DFT results

Lu3Mg2GaGe2O12 (I41/acd) by DFT (r2SCAN) -> average volume per atom 11.3 A^3/atom
tetragonal Mn2Fe3Sb4 (P4_2/m) by DFT-PBEsol (remark: the magnetic order is undecided) -> total magnetic moment per atom 1.00 μB/atom
monoclinic Cu2(HCO3)(NO3)3 (P2_1), (100) surface by r2SCAN+U+rVV10 -> E_surf 0.19 J/m²
orthorhombic CaBiN (Pccm) by r2SCAN+rVV10 -> average volume per atom 20.8 A^3/atom
tetragonal HfSiSe (I4/mmm) by r2SCAN+rVV10 -> average volume per atom 19.2 A^3/atom; vs measured: HfSiSe (P4/nmm): volume 18.27 Å³/atom (diffraction)
ZrNb2C3 (C2/m), interstitial H by DFT (r2SCAN) -> H–host binding energy for a single guest atom -1.44 eV, effective volume of one added hydrogen atom 3.8 Å^3, difference in total cell magnetic moment (with minus without one interstitial H atom) 0.00 μ_B
orthorhombic HfSnO4 (Pnc2) by r2SCAN+rVV10 -> total magnetic moment per atom 0.00 μB/atom
cubic Ru2ZrSi (Fm-3m) by a fit to the RPA's screening (on r2SCAN's bands) -> range-separation parameter of the model dielectric function 1.54 Å⁻¹